Formula, Space group, Case, Functional, Remark, Result, measured
Cd4P2I3, Pbca, -, r2SCAN-L, -, lattice constant a 12.744 Å; lattice constant b 13.056 Å; lattice constant c 12.837 Å, "a = 12.654, b = 12.89, c = 12.725 Å (diffraction, on the paper's own axes)"
Ta2MgO6, P42/mnm, -, PBE+D3, -, lattice constant a 4.742 Å; lattice constant c 9.212 Å, "a = 4.713, c = 9.187 Å (trirutile)"
Cr5Ge3, I4/mcm, -, "MACE-MPA-0 (a learned potential that was trained on PBE), at its own relaxed structure and not DFT's", -, formation energy 0.01 eV per atom, -
Ni2P, P-62m, -, LAK, -, volume 11.2 Å³ per atom, volume 11.17 Å³/atom (diffraction)
claudetite (As2O3), -, -, vdW-DF3-opt2, -, volume 15.6 Å³ per atom, volume 15.30 Å³/atom (diffraction)
antifluorite Be2B, -, -, r2SCAN meta-GGA, -, elastic constant C44 142 GPa; elastic constant C66 142 GPa, -
CsCl-type RhGd, -, -, revPBE, -, volume 21.2 Å³ per atom, volume 20.27 Å³/atom (diffraction)
chalcopyrite ZnGeP2, I-42d, -, r2SCAN meta-GGA, "of the electrons alone, at long wavelengths", refractive index 3.25; birefringence 0.0400, "refractive index 3.1 (chalcopyrite, mid-infrared), size of the birefringence 0.04 (at 10600 nm)"
EuZn2P2, P-3m1, -, revPBE, -, lattice constant a 4.121 Å; lattice constant c 6.938 Å, "a = 4.078, c = 6.983 Å (15 K, powder XRD)"
CaI2, P-3m1, -, HSE06 hybrid DFT, -, lattice constant a 4.538 Å; lattice constant c 7.721 Å, "a = 4.48, c = 6.96 Å (diffraction)"
Zn2SiO4, R-3, -, r2SCAN meta-GGA, -, formation energy -2.27 eV per atom, formation enthalpy -1636.7 kJ/mol (298 K)
7M-Ta2Ca2O7, -, -, RPBE, "of the electrons alone, at long wavelengths", refractive index 2.14; birefringence 0.0202, -
scheelite-type MoBaO4, -, on the r2SCAN structure, an optimally tuned hybrid with spin-orbit coupling, -, calculated least direct gap 6.62 eV, "optical gap 4.3 eV (scheelite, powder, solid-state synthesis at 900 C, crystallite size 154 nm, UV-Vis absorption)"
tetragonal CsAuI3 perovskite, I4/mmm, -, DFT (PBE), -, calculated least direct gap 0.78 eV, "band gap 1.31 eV (mixed-valence double perovskite, direct)"
Ce6Si4S17, P-1, -, RPBE, -, volume 25.1 Å³ per atom, volume 23.41 Å³/atom (diffraction)
CaF2, Fm-3m, -, RPBE, -, lattice constant a 5.611 Å, a = 5.463 Å
antifluorite K2Se, -, -, rVV10, -, calculated least direct gap 1.93 eV, -
rock-salt RbH, Fm-3m, -, B3LYP, -, formation energy -0.26 eV per atom, "formation enthalpy -12 kcal/mol (rock-salt, 298 K)"
CsTa3O12Se2, P-3m1, on the r2SCAN structure, HSE06 hybrid DFT, -, calculated least direct gap 4.18 eV, -
PdSe, P42/mbc, -, DFT (PBE), -, formation energy -0.33 eV per atom, -
Ga3Co, P42/mnm, -, optB88-vdW, -, formation energy -0.23 eV per atom, "formation enthalpy -117.6 kJ/mol (powder, 298 K, direct synthesis calorimetry)"
Na2SO3, P-3, -, r2SCAN+D3, -, lattice constant a 5.420 Å; lattice constant c 5.974 Å, "a = 5.44, c = 6.13 Å (G3_2)"
Ba3GeS5, Pnma, -, revTPSS, -, volume 27.6 Å³ per atom, "volume 27.49 Å³/atom (296 K, diffraction)"
PbVO5SeF, Pbca, on the r2SCAN structure, HLE17, -, calculated band gap 2.74 eV, PbVO5SeF (orthorhombic): band gap 2.69 eV